formula; space group; case; method; remark; result; expt.
monoclinic ordered Sr2SnTe0.5Se2.5; C2/m, monoclinic; -; DFT-HSE06; -; formation energy -1.54 eV/atom; -
monoclinic ordered MgS0.25Te0.75; Cm, monoclinic; (001)-plane biaxial strain: -1%; PET-OMAD-S (machine-learned potential); -; average volume per atom 30.0 Å³/atom; -
tetragonal Ta3Ni; P4/mmm, tetragonal; -; r2SCAN+rVV10; -; "electronic density of states near the Fermi level (within about 0.2 eV) 0.935 states/eV per atom; avg. Fermi velocity vF 3.936 10⁵ m/s"; -
LaPtAlSi2; I4mm; -; SCAN+rVV10; -; electronic density of states near the Fermi level (within about 0.2 eV) 0.323 states/eV per atom; -
Be4Zn4S5Se3; P3m1; -; DFT-r2SCAN; -; average volume per atom 18.1 Å³/atom; -
tetragonal BeCd3Se4; I-42m, tetragonal; -; DFT-PBEsol; without LO-TO splitting; highest Γ-point phonon frequency 459 cm^-1; -
hexagonal MgB2; -; -; AM05; -; formation energy -0.11 eV/atom; formation enthalpy -51.5 kJ/mol (calorimetry)
hexagonal Ta4Cu3; P6/mmm, hexagonal; -; DFT-PBEsol; -; average volume per atom 14.9 Å³/atom; -